DFT results

- intermetallic PdFe (R3̄m): PBE magnetic moment per atom 1.6 μB/atom [expt.: PdFe (alloy, Fm-3m): saturation moment per atom 1.685 μB (magnetic induction)]